First-principles data

Formula  Symmetry  Case  Functional  Remark  Result  measured
Ga5NP4  R3m  -  HSE06  -  calculated width of the largest electronic gap close to E_F 0.235 eV; calculated energy gap between occupied and unoccupied states 0.235 eV  -
rutile-type SiO2  -  neutral O vacancy (V_O), supercell of 24 atoms  LDA  -  calculated width of the largest electronic gap close to E_F 3.737 eV; calculated energy gap between occupied and unoccupied states 3.737 eV  undoped SiO2 (P42/mnm): optical gap 8.75 eV (single crystal, 290 K, optical absorption threshold)
W2S3Se  P-3m1  neutral Se on the S site (Se_S) (site 2 of 3), supercell of 36 atoms  r²SCAN+D3(BJ)  -  calculated width of the largest electronic gap close to E_F 0.947 eV; calculated energy gap between occupied and unoccupied states 0.947 eV  -
MgCdSn2O6  R3  neutral Mg vacancy, 40-atom cell  PBE+D3  -  calculated width of the largest electronic gap close to E_F 1.568 eV; calculated energy gap between occupied and unoccupied states 0.000 eV  -
GeSiO4  P2_1  neutral Ge on the Si site (Ge_Si), supercell of 24 atoms  PBEsol  -  calculated width of the largest electronic gap close to E_F 3.736 eV; calculated energy gap between occupied and unoccupied states 3.736 eV  -
Ga4SeS3  P3m1  Cd dopant on a Ga site (Cd_Ga) (site 3 of 4), 1 out of 16  PBE+D3(BJ)  doubtful: the moment doesn't fit the electron count, so bands are partly filled on this k-mesh  calculated width of the largest electronic gap close to E_F 0.808 eV; calculated energy gap between occupied and unoccupied states 0.000 eV  -
CdH2O2  -  N dopant on an O site (N_O) in a sheet, 1 out of 14  HSE06+D3(BJ)  doubtful  calculated width of the largest electronic gap close to E_F 1.641 eV; total spin magnetic moment of the cell 1 μ_B  -
CdZnSe2 (cadmium zinc selenide)  P3m1  -  PBE0@PBE  -  calculated width of the largest electronic gap close to E_F 2.280 eV; calculated energy gap between occupied and unoccupied states 2.280 eV  CdZnSe2 (alloy, F-43m): band gap 2.1 eV (experimental value quoted from Adachi's 2009 compilation)
GaAl3O6  Cm  -  LAK  -  calculated width of the largest electronic gap close to E_F 4.544 eV; calculated energy gap between occupied and unoccupied states 4.544 eV  GaAl3O6 (alloy, R-3c): band gap 7.88 eV (film, XPS energy-loss onset)
Ge3Si7  Cm  Ga dopant on a Si site (Ga_Si) (site 2 of 7), 1 out of 21  PBE  doubtful  calculated width of the largest electronic gap close to E_F 0.212 eV  Si0.7Ge0.3 (alloy, amorphous): optical gap 1.5 eV (film, hydrogenated (a-SiGe:H), Tauc plot)
BaSr2Ti3O9 (barium strontium titanium oxide)  P-3m1  neutral Ti vacancy (V_Ti) (site 1 of 2), supercell of 30 atoms  HSE06  doubtful  calculated width of the largest electronic gap close to E_F 1.237 eV  -
Mo2S3Se  P3m1  -  SCAN  -  calculated width of the largest electronic gap close to E_F 0.805 eV; calculated energy gap between occupied and unoccupied states 0.805 eV  Mo2S3Se (alloy, P63/mmc): optical gap 1.79 eV (1 layer, photoluminescence)
cubic AlF3  -  -  PBE  -  calculated width of the largest electronic gap close to E_F 7.603 eV; calculated energy gap between occupied and unoccupied states 7.603 eV  AlF3 (R-3c): band gap 11.0 eV (approximate value)
InGaSe2 (indium gallium selenide)  -  neutral Ga vacancy (V_Ga) in a sheet, supercell of 32 atoms  TPSS  -  calculated width of the largest electronic gap close to E_F 1.252 eV; calculated energy gap between occupied and unoccupied states 0.000 eV  -
Ge9Si11P  Cm  close dopant pair  r²SCANh  -  calculated width of the largest electronic gap close to E_F 0.780 eV; calculated energy gap between occupied and unoccupied states 0.780 eV  -
CoSbS  P213  -  PBEsol  -  calculated width of the largest electronic gap close to E_F 0.533 eV; calculated energy gap between occupied and unoccupied states 0.533 eV  CoSbS (Pbca): band gap 0.62 eV (single crystal, 10 K, absorption edge in optical conductivity)
AlP  Imm2  neutral O interstitial, under -1% of biaxial strain in the (110) plane, 32-atom cell  HSE06@PBE  -  calculated width of the largest electronic gap close to E_F 2.064 eV; calculated energy gap between occupied and unoccupied states 2.064 eV  undoped AlP (zinc blende, F-43m): band gap 2.43 eV (298 K)
MgZnO2 (magnesium zinc oxide)  R3m  -  PBE+U  -  calculated width of the largest electronic gap close to E_F 2.385 eV; calculated energy gap between occupied and unoccupied states 2.385 eV  Mg0.5Zn0.5O (alloy): band gap 4.5 eV (film, metastable solid solution)
Ga2SbAs  P-4m2  neutral Sb on the As site (Sb_As), supercell of 32 atoms  r2SCAN  -  calculated width of the largest electronic gap close to E_F 0.479 eV; calculated energy gap between occupied and unoccupied states 0.479 eV  undoped GaAs0.5Sb0.5 (alloy, F-43m): band gap 0.81 eV
hexagonal LiI  -  Br dopant on an I site (Br_I), 1 out of 18  r2SCAN  -  calculated width of the largest electronic gap close to E_F 5.111 eV; calculated energy gap between occupied and unoccupied states 5.111 eV  LiI (P63mc): optical gap 6.12 eV (film, exciton spectrum)
Ta2O5 (tantalum oxide)  Cmmm  N dopant on an O site (N_O) (site 2 of 3), 5% N-doped  PBE0@PBE  doubtful  calculated width of the largest electronic gap close to E_F 2.867 eV  Ta2O5 (phase not stated): band gap 4.0 eV (n-type)
Ga6P2As3Sb  P3m1  neutral P-on-Ga antisite (site 5 of 6), 36-atom cell  PBEsol0  -  calculated width of the largest electronic gap close to E_F 0.985 eV; calculated energy gap between occupied and unoccupied states 0.985 eV  -
Al4P3As  R3m  -  r2SCAN  -  calculated width of the largest electronic gap close to E_F 1.671 eV; calculated energy gap between occupied and unoccupied states 1.671 eV  -
TaVO5 (tantalum vanadium oxide)  P2_1/m  -  HSE06  -  calculated width of the largest electronic gap close to E_F 2.971 eV; calculated energy gap between occupied and unoccupied states 2.971 eV  -
GeSi3O8  C2  neutral Si vacancy (V_Si) (site 2 of 2), supercell of 24 atoms  PBE+D3(BJ)  -  calculated width of the largest electronic gap close to E_F 2.941 eV; calculated energy gap between occupied and unoccupied states 1.091 eV  -
Se5S  C2  -  HSE06@PBE  -  calculated width of the largest electronic gap close to E_F 1.302 eV; calculated energy gap between occupied and unoccupied states 1.302 eV  -
KCd4P3 (potassium cadmium phosphide)  R-3m  neutral P vacancy (V_P) (4-fold site), -3% biaxial strain in the (0001) plane, 32-atom supercell  HSE06  -  calculated width of the largest electronic gap close to E_F 0.566 eV; calculated energy gap between occupied and unoccupied states 0.000 eV  -
SnS2 (tin sulfide)  I4_1/amd  -  optB88-vdW  -  calculated width of the largest electronic gap close to E_F 1.136 eV; calculated energy gap between occupied and unoccupied states 1.136 eV  SnS2 (P-3m1): band gap 2.2 eV (298 K, direct)
Cd3ZnSeTe3  R3m  P dopant on a Te site (P_Te) (next to 1 Cd and 3 Zn), 1 out of 12  PBEsol  -  calculated width of the largest electronic gap close to E_F 0.506 eV; calculated energy gap between occupied and unoccupied states 0.000 eV  -
MgCdZnO3  P3m1  neutral Cd vacancy, 24-atom cell  PBEsol  -  calculated width of the largest electronic gap close to E_F 1.393 eV; calculated energy gap between occupied and unoccupied states 0.000 eV  -
Mg2GeSiN4  Pc  neutral N vacancy (site 4 of 4), 32-atom cell  PBEsol+D3(BJ)  -  calculated width of the largest electronic gap close to E_F 1.754 eV; calculated energy gap between occupied and unoccupied states 0.231 eV  -
beta-NaFeO2-type LiInSe2  -  -  r2SCAN  -  calculated width of the largest electronic gap close to E_F 2.074 eV; calculated energy gap between occupied and unoccupied states 2.074 eV  band gap 2.83 eV (298 K)